As3Se3O2 (I4/mmm) was studied in r²SCAN+D3(BJ), where its density of states within about 0.4 eV of the Fermi level equals 0.081 states/eV per atom.
Co4AsP3S4 (Cm) was studied in GW (G0W0@HSE06) (remark: doubtful), where its calculated smallest direct gap equals 1.568 eV.
Within r²SCAN, TaCo2Al (Fm-3m) (+0.5% biaxial strain in the (001) plane) is found to have a volume of 13 Å³/atom.
Re3WTe2S2Se4 (Pm) was studied in LDA, where its density of states within about 0.4 eV of the Fermi level equals 0.386 states/eV per atom.
Within HSE06, Fe6AlGe (P-6m2) (spins alternating (0001) planes) is found to have a net moment of 0.1 μB/atom.
Within r²SCAN, Cu5Ge (C2/m) (-2.4% biaxial strain in the (100) plane) is found to have a longest distance from Cu to its first shell of neighbours of 2.630 Å and a strain normal to the (100) plane of 2.482 %.
Within PBEsol, CuTa2O6 (Cmmm) is found to have a net moment of 0.1 μB/atom.
Sn2TeSe6 (P-31m) was studied in r²SCAN+D3(BJ), where its hole mass (harmonic mean over directions) equals 0.966 m_e, its shear modulus (Hill average) equals 16.54 GPa, its Young's modulus (Hill average) equals 41.99 GPa, its elastic constant C11 equals 92.61 GPa and its elastic constant C12 equals 32.44 GPa.
Within HSEsol, YLuBi2 (P4/mmm) is found to have a volume of 30 Å³/atom.
Within WC, Li2CoCrO4 (C2/m) (remark: doubtful) is found to have a mean electron mass of 1.50 m_e.
MnBeSe2 (P-4m2) (spins parallel) was studied in r²SCAN, where its volume equals 21 Å³/atom.
MgZn6S6Se (R3m) (+2% biaxial strain in the (0001) plane) was studied in r²SCAN, where its lattice constant a equals 3.939 Å, its lattice constant c equals 65.52 Å, its density equals 3.892 g/cm³, its mean distance to the nearest neighbour equals 2.357 Å, its shortest distance from S to its first shell of neighbours equals 2.332 Å and its longest distance from S to its first shell of neighbours equals 2.452 Å.
AuAg2Bi4 (C2/m) (on the lattice of AuAg2Sn4) was studied in HSE06, where its calculated band gap equals 0.0 eV.
Within r²SCAN, Ba2HgMoO6 (Fm-3m) is found to have an energy of formation of -2.3 eV/atom.
Within MACE-MPA-0 (machine-learned potential), MgIr2Ga2 (P4/mbm) (at 6 GPa) is found to have a volume of 15 Å³/atom.
NiV2S4 (C2/m) was studied in PBEsol, where its calculated band gap equals 0.0 eV.
Within HSE06, CuPtNi2Al2 (Amm2) (-0.8% uniaxial strain along [001]) is found to have a calculated band gap of 0.0 eV.
Rb2Al2PbSn (P4mm) (on the lattice of Rb2In2PbSn) was studied in r²SCAN, where its refractive index at 589 nm equals 2.300, its refractive index at 193 nm equals 0.317 and its extinction coefficient at 193 nm equals 1.480.
Hf2ZrPbO8 (P-42m) was studied in TPSS, where its mean electron mass equals 0.84 m_e.
CdSr2O3 (C2/m) was studied in HSE06, where its volume equals 16 Å³/atom.
Within WC, Cr2MoVN4 (P3m1) (P3m1 order with 4% unlike pairs) is found to have a calculated band gap of 0.0 eV.
Within PBEsol, BaSrTi2Sn4O12 (I4mm) (+1% biaxial strain in the (001) plane) is found to have a strain normal to the (001) plane of -1.525 %.
Ga3Al3As2Sb4 (P3m1) (-0.8% biaxial strain in the (10-10) plane) was studied in optPBE-vdW, where its energy relative to the unstrained cell equals 1.220 meV/atom and its mean in-plane stress, positive in tension equals -0.843 GPa.
Y2FeO4 (I4/mmm) was studied in WC, where its density of states within about 0.2 eV of the Fermi level equals 0.311 states/eV per atom, its spin polarisation near the Fermi level equals -44.12 % and its largest spin moment on one atom equals 2.543 μB.
Within LDA, CO2 (Pa-3) is found to have a volume of 12 Å³/atom. When CO2 (Pa-3) is measured, the volume is 14.82 Å³/atom (150 K, diffraction).
Zr2V2SSe7 (P3m1) was studied in r²SCAN+D3(BJ), where its density equals 5.331 g/cm³, its mean distance to the nearest neighbour equals 2.587 Å, its lattice constant a equals 3.518 Å, its lattice constant c equals 25.26 Å and its mean distance from the Zr site to its 6 nearest neighbours equals 2.662 Å.
BaAgNiAl5 (C2) was studied in PBEsol+DMFT, where its largest lasting moment of a d shell in the paramagnet equals 0.000 μB, its largest instantaneous moment of a d shell equals 0.941 μB and its mass enhancement of the quasiparticles equals 1.034.
Li2AgF3 (P-3m1) (at 1.5 GPa) was studied in r²SCAN, where its median energy of the optical transitions equals 9.968 eV.
Within HSE06, YbTaO4 (I4_1/amd) (remark: 4f levels left out) is found to have a calculated smallest direct gap of 5.987 eV, a shear modulus (Hill average) of 27.41 GPa, a Young's modulus (Hill average) of 77.46 GPa, an elastic constant C11 of 258.6 GPa, an elastic constant C12 of 91.94 GPa and an elastic constant C13 of 91.20 GPa.
Within PET-OMat-S (machine-learned potential), Zn5Se4Te (Immm) is found to have a lowest optical phonon at the zone centre (negative if imaginary) of -76.68 cm⁻¹.
Within r²SCAN, Ni3Sb2 (Ibam) is found to have a density of states within about 0.2 eV of the Fermi level of 0.468 states/eV per atom.
HfNi7 (P-6m2) (+2.4% shear strain between [1-100] and [0001]) was studied in PBEsol, where its net moment equals 0.2 μB/atom.